Simulation summary

- tetragonal MgZr2Rh (space group P4mm): optB88-vdW (remark: without LO-TO splitting) top optical phonon 283 cm⁻¹
- cubic Cu2O (space group Pn-3m), +4.5% shear strain between [110] and [001]: LDA (remark: without LO-TO splitting) top optical phonon 697 cm⁻¹ [measured: unstrained Cu2O (Pn-3m): highest zone-centre phonon 79 meV (Γ4- (Γ15-) mode)]
- cubic KAg3ZrSe4 (space group P-43m): HSE06 (remark: without LO-TO splitting) top optical phonon 283 cm⁻¹
- triclinic CaAlGa3O7 (space group P1), +2% uniaxial strain along [010]: r²SCAN (remark: without LO-TO splitting) top optical phonon 878 cm⁻¹
- Ag2ScBO4 (space group I-4), +1.2% shear strain between [100] and [001]: r²SCAN (remark: without LO-TO splitting) top optical phonon 861 cm⁻¹
- Zn2GeTe4 (space group I-42m), -0.75% uniaxial strain along [100]: PBEsol (remark: without LO-TO splitting) top optical phonon 220 cm⁻¹
- Mg2Pb3S3Se2 (space group R-3m), -2% biaxial strain in the (10-10) plane: r²SCAN (remark: without LO-TO splitting) top optical phonon 309 cm⁻¹
- rhombohedral CaNi3 (space group R-3m): r²SCAN (remark: without LO-TO splitting) top optical phonon 298 cm⁻¹
- orthorhombic Li2AgAuHfS4 (space group I222): PET-OMAD-S+D3(BJ) (machine-learned potential) (remark: without LO-TO splitting) top optical phonon 467 cm⁻¹
- tetragonal Er2ScInO (space group P4/mmm): SevenNet-l3i5 (machine-learned potential) (remark: without LO-TO splitting) top optical phonon 301 cm⁻¹
- orthorhombic Mn2FeNi (space group Pmm2), at 4 GPa: PBEsol (remark: without LO-TO splitting) top optical phonon 345 cm⁻¹
- tetragonal SbSO (space group I4/mmm), +2% uniaxial strain along [110], other dimensions held: HISS (remark: without LO-TO splitting) top optical phonon 562 cm⁻¹
- rhombohedral Zn2SiGeSe6 (space group R3), +1.5% uniaxial strain along [0001], other dimensions held: rVV10 (remark: without LO-TO splitting) top optical phonon 318 cm⁻¹
- trigonal HfSn4S6Se4 (space group P3m1), +1.5% biaxial strain in the (0001) plane, other dimensions held: PET-OMat-S+D3(BJ) (machine-learned potential) (remark: without LO-TO splitting) top optical phonon 334 cm⁻¹
- Heusler TiCu2Al, +1.6% biaxial strain in the (001) plane, other dimensions held: PET-OMat-S (machine-learned potential) (remark: without LO-TO splitting) top optical phonon 271 cm⁻¹
- rhombohedral LaAuO2 (space group R-3m): PBEsol (remark: without LO-TO splitting) top optical phonon 639 cm⁻¹
- triclinic Mg3Hf4Zr2 (space group P-1): r²SCAN (remark: without LO-TO splitting) top optical phonon 247 cm⁻¹
- monoclinic Cd3Al3Sb3SO2 (space group Cm): r²SCAN (remark: without LO-TO splitting) top optical phonon 680 cm⁻¹
- cubic AlNbO4 (space group F-43m), on the lattice of GaNbO4: r²SCAN (remark: without LO-TO splitting) top optical phonon 961 cm⁻¹
- monoclinic Cu2Ga2SeTe3 (space group C2), -2.4% biaxial strain in the (001) plane: PET-OMat-S (machine-learned potential) (remark: without LO-TO splitting) top optical phonon 220 cm⁻¹
- In2Ga2PAs3 (space group P3m1), at 2 GPa: PET-MAD-S 1.6 (machine-learned potential) (remark: without LO-TO splitting) top optical phonon 335 cm⁻¹
- alpha-Bi2Te3, +1.5% uniaxial strain along [11-20]: HSE06+D3(BJ) (remark: without LO-TO splitting) top optical phonon 152 cm⁻¹ [measured: unstrained Bi2Te3 (R-3m): highest zone-centre phonon 132.1 cm⁻¹ (Raman)]
- rhombohedral HgGa4As4Se (space group R3m): PET-MAD-S 1.6 (machine-learned potential) (remark: without LO-TO splitting) top optical phonon 272 cm⁻¹
- orthorhombic GaAl4PAs4 (space group Imm2), at 3 GPa: PBEsol (remark: without LO-TO splitting) top optical phonon 445 cm⁻¹
- PtTi2S3Se3 (space group P3m1), on the lattice of PtZr2S3Se3: rVV10 (remark: without LO-TO splitting) top optical phonon 294 cm⁻¹
- tetragonal CsRbI2 (space group P4/mmm): PET-MAD-S 1.6+D3(BJ) (machine-learned potential) (remark: without LO-TO splitting) top optical phonon 82 cm⁻¹
- In5Ga2P5As2 (space group R3m), at 2 GPa: PBEsol (remark: without LO-TO splitting) top optical phonon 371 cm⁻¹
- CaAg2GeSi (space group I4mm): MACE-MPA-0 (machine-learned potential) (remark: without LO-TO splitting) top optical phonon 329 cm⁻¹
- rhombohedral CaCu4Bi2 (space group R-3m): HSE06 (remark: without LO-TO splitting) top optical phonon 163 cm⁻¹
- rhombohedral AgCuCl6 (space group R-3): HSE06 (remark: without LO-TO splitting) top optical phonon 287 cm⁻¹
- cubic IrPdCuGa (space group F-43m), +2% biaxial strain in the (001) plane, other dimensions held: SOGGA (remark: without LO-TO splitting) top optical phonon 205 cm⁻¹
- rhombohedral NiPtF6 (space group R-3), -1.5% biaxial strain in the (10-10) plane: HSE06 (remark: without LO-TO splitting) top optical phonon 645 cm⁻¹